Calculated properties

L12 TiZn3 (Pm-3m, cubic) by WC → electronic DOS in a window of about ±0.2 eV centered on the Fermi energy 0.755 states/eV per atom, mean magnitude of the group velocity on the Fermi surface 3.669 10⁵ m/s
SiGe (Iba2) by rSCAN → electronic DOS in a window of about ±0.2 eV centered on the Fermi energy 0.075 states/eV per atom
Fe-Co-Pt compound Fe2Co3Pt (Cmmm, orthorhombic), uniaxial strain ∥ [001]: -3%, transverse dimensions constant by PBEsol → electronic DOS in a window of about ±0.2 eV centered on the Fermi energy 0.829 states/eV per atom, spin polarization ratio near the Fermi energy -62.28 %, largest atomic spin magnetic moment 2.723 Bohr magnetons, E(ε) − E(0) 12.63 meV per atom, applied uniaxial stress (σ > 0 for tension) -10.64 GPa
Ni2InSb (P21) by PBE → electronic DOS in a window of about ±0.2 eV centered on the Fermi energy 0.465 states/eV per atom
CeZr (R-3m) by PBE → electronic DOS in a window of about ±0.2 eV centered on the Fermi energy 2.305 states/eV per atom, mean magnitude of the group velocity on the Fermi surface 2.757 10⁵ m/s
NbWGe2Si2 (Cm, monoclinic), (001) in-plane biaxial strain of -2% by PBEsol → electronic DOS in a window of about ±0.2 eV centered on the Fermi energy 0.281 states/eV per atom, E(ε) − E(0) 15.35 meV per atom, half-trace of the in-plane stress tensor (compression negative) -8.452 GPa
hcp Os by PBE → electronic DOS in a window of about ±0.2 eV centered on the Fermi energy 0.602 states/eV per atom, mean magnitude of the group velocity on the Fermi surface 7.680 10⁵ m/s, unscreened plasma energy averaged over polarisation directions 8.353 eV, unscreened plasma energy in the basal plane 7.869 eV, Drude plasma frequency for light polarized along c 9.246 eV, orientationally averaged ρλ figure of merit 5.592 10⁻¹⁶ Ω m²
PdAu (R-3m), +2.4% uniaxial strain along [1-100], other dimensions held by r²SCAN (remark: doubtful: the average over energy may be far from the value at the Fermi level itself, and can even change the other way) → electronic DOS in a window of about ±0.2 eV centered on the Fermi energy 0.600 states/eV per atom
Co (Fm-3m) by r²SCAN → electronic DOS in a window of about ±0.2 eV centered on the Fermi energy 0.657 states/eV per atom, mean magnitude of the group velocity on the Fermi surface 5.435 10⁵ m/s, spin polarization ratio near the Fermi energy -60.49 %, largest atomic spin magnetic moment 1.964 Bohr magnetons [expt.: Co (cubic close-packed (fcc), nanocrystalline, Fm-3m): ordered moment = 1.8 μB (film, 21.6 nm, for Co, 300 K, SQUID magnetometry)]
ZrMo2NbN4 (zirconium molybdenum niobium nitride) (Cmmm, orthorhombic) by LDA (VWN) → electronic DOS in a window of about ±0.2 eV centered on the Fermi energy 0.587 states/eV per atom
TaWC2 (R-3m), -1.2% uniaxial strain along [1-100] by rev-vdW-DF2 (remark: doubtful: the k-mesh, or the interpolation on it, may be too coarse) → electronic DOS in a window of about ±0.2 eV centered on the Fermi energy 0.374 states/eV per atom
Sn (Pm-3m, cubic) by LDA → electronic DOS in a window of about ±0.2 eV centered on the Fermi energy 0.605 states/eV per atom
Fe5Co2PdNi2 (P4/mmm), at 6 GPa by PBEsol → electronic DOS in a window of about ±0.2 eV centered on the Fermi energy 1.107 states/eV per atom, spin polarization ratio near the Fermi energy -73.62 %, largest atomic spin magnetic moment 2.909 Bohr magnetons
FeAlO2Cl2, sheet by PBE (remark: not the ground state) → electronic DOS in a window of about ±0.2 eV centered on the Fermi energy 0.143 states/eV per atom, spin polarization ratio near the Fermi energy -8.25 %, largest atomic spin magnetic moment 4.092 Bohr magnetons
Cu2Sb (copper antimonide) (P4/nmm, tetragonal) by LDA → electronic DOS in a window of about ±0.2 eV centered on the Fermi energy 0.293 states/eV per atom
CuVOTe (P4/nmm, tetragonal), +1% biaxial strain in (001), no Poisson relaxation by PBE → electronic DOS in a window of about ±0.2 eV centered on the Fermi energy 0.515 states/eV per atom, spin polarization ratio near the Fermi energy 72.64 %, largest atomic spin magnetic moment 1.971 Bohr magnetons
Mn-Ir compound Mn3Ir (P63/mmc, hexagonal), -1.5% [1-100] uniaxial strain by optB88-vdW → electronic DOS in a window of about ±0.2 eV centered on the Fermi energy 1.096 states/eV per atom
Nb-Rh compound NbRh3 (Pm-3m, cubic) by PBEsol → electronic DOS in a window of about ±0.2 eV centered on the Fermi energy 0.550 states/eV per atom, mean magnitude of the group velocity on the Fermi surface 5.309 10⁵ m/s, unscreened plasma energy averaged over polarisation directions 5.741 eV, orientationally averaged ρλ figure of merit 9.241 10⁻¹⁶ Ω m²
MoV4N5 (R-3m), at 8 GPa by LDA → electronic DOS in a window of about ±0.2 eV centered on the Fermi energy 0.766 states/eV per atom
Fe-Pt-Ni compound FePtNi (I4mm, tetragonal) by PBE (remark: doubtful) → electronic DOS in a window of about ±0.2 eV centered on the Fermi energy 0.659 states/eV per atom, spin polarization ratio near the Fermi energy -52.58 %
corundum-type Ti2O3 (R-3c), +1.5% uniaxial strain along [0001] by PBEsol (remark: doubtful) → electronic DOS in a window of about ±0.2 eV centered on the Fermi energy 0.447 states/eV per atom
VMoTe4 (vanadium molybdenum telluride) (P-6m2, hexagonal), cell parameters taken from TaMoTe4 by r²SCAN+rVV10 → electronic DOS in a window of about ±0.2 eV centered on the Fermi energy 0.135 states/eV per atom, spin polarization ratio near the Fermi energy 49.48 %, largest atomic spin magnetic moment 1.257 Bohr magnetons
Nb2Zr2N3 (niobium zirconium nitride) (I4/mmm, tetragonal) by r²SCAN → electronic DOS in a window of about ±0.2 eV centered on the Fermi energy 0.451 states/eV per atom
CSi5 (P3m1, trigonal) by PBEsol → electronic DOS in a window of about ±0.2 eV centered on the Fermi energy 0.129 states/eV per atom